CuPt-type InGaP2, under biaxial strain of -3.6% in the (10-10) plane by DFT (PBE) → volume 22.5 Å^3/atom
SnSi7 (Amm2) by GFN1-xTB (tight binding) → volume 23.0 Å^3/atom
β-NaS (P63/mmc) by r2SCAN meta-GGA → volume 21.8 Å^3/atom; vs expt.: NaS (R-3m): volume = 26.23 Å³/atom (diffraction)
Ni6GaSn (P-6m2) by DFT (PBE) → volume 12.3 Å^3/atom